rev-vdW-DF2 run on trigonal InSiS3 [P-31m], +1% uniaxial deformation along [1-100] finished: volume = 22.1 Å³ per atom
SOGGA run on trigonal Mo2WSe4Te2 [P3m1] finished: theoretical smallest direct gap = 0.841 eV
DFT-HSE06 run on tetragonal CuPt5P [P4/mmm], -0.75% equibiaxial strain in (001) finished: density of states within about 0.2 eV of the Fermi level = 0.477 states/eV per atom
r²SCAN+D3(BJ) run on C5H8BrIN2OTe [P-1] finished: density = 2.824 g/cm³, mean distance to the nearest neighbour = 1.341 Å, lattice constant a = 8.036 Å, lattice constant b = 8.715 Å, lattice constant c = 9.343 Å, mean distance from the Te site to its first shell of neighbours = 2.100 Å
rev-vdW-DF2 run on Sn3SiS4Se4 [P2/m], +0.75% biaxial strain in the (100) plane finished: hole mass (harmonic mean over directions) = 0.826 m_e, energy relative to the unstrained cell = 1.096 meV/atom, mean in-plane stress, positive in tension = 1.014 GPa
HSE06+D3 run on triclinic H3Se2 [P1], at 1 GPa finished: lattice constant a = 4.204 Å, lattice constant b = 5.483 Å, lattice constant c = 7.516 Å, density = 3.224 g/cm³, mean distance to the nearest neighbour = 1.475 Å, shortest distance from Se to its first shell of neighbours = 1.466 Å
DFT-HSE06 run on trigonal Sn3Si5C8 [P3m1], keeping the Ge3Si5C8 lattice finished: density of states within about 0.4 eV of the Fermi level = 0.159 states/eV per atom
DFT-r2SCAN run on RbNaZnSe2 [C2/c] finished: hole mass (harmonic mean over directions) = 0.795 m_e
DFT-HSE06 run on orthorhombic SnPb4Se2Te3 [Imm2], +1.5% equibiaxial strain in (010) finished: lattice constant a = 4.542 Å, lattice constant b = 6.366 Å, lattice constant c = 22.79 Å, density = 7.502 g/cm³, mean distance to the nearest neighbour = 3.078 Å, shortest distance from Sn to its first shell of neighbours = 3.091 Å
DFT-PBEsol run on tetragonal AuCuBa4Sb2 [P4/mmm] (remark: without LO-TO splitting) finished: highest zone-center phonon frequency = 113 cm⁻¹
r²SCAN+D3(BJ) run on orthorhombic C4H10N2O4 [Pccn], +2% equibiaxial strain in (010) finished: lattice constant a = 7.777 Å, lattice constant b = 8.409 Å, lattice constant c = 10.43 Å, density = 1.462 g/cm³, mean distance to the nearest neighbour = 1.120 Å, shortest distance from O to its first shell of neighbours = 1.247 Å [expt.: C4H10N2O4 (Pccn): a = 7.782, b = 8.642, c = 10.23 Å (293 K, diffraction, on the paper's own axes)]
DFT-HSE06 run on monoclinic Ag3P11 [Cm], -1.5% equibiaxial strain in (001) finished: theoretical band gap = 1.45 eV
DD-r²SCANH run on HgSe [P3221], +2.4% uniaxial strain along [1-100] finished: theoretical smallest direct gap = 2.242 eV [expt.: unstrained HgSe (F-43m): band gap 0.0 eV (zero-gap material)]
DFT-PBEsol run on hexagonal ZrNb4C3 [P6_3/mmc] finished: formation energy = -0.54 eV per atom
DFT-r2SCAN run on Hf3Zr2C4N [R3m], on the lattice of Hf3V2C4N finished: density of states within about 0.2 eV of the Fermi level = 0.139 states/eV per atom
DFT-HSE06 run on tetragonal Zn2Pb2SeTe3 [P-4m2] finished: density = 5.973 g/cm³, mean distance to the nearest neighbour = 2.789 Å, lattice constant a = 4.434 Å, lattice constant c = 14.24 Å, mean distance from the Pb site to its 4 nearest neighbours = 3.108 Å